Benchmark for Rb8ThMo6O24 (C2/c)

Volume: expt.: 18.09 Å³/atom (293 K, diffraction) | calculated: DFT (r2SCAN) 18.2 Å³/atom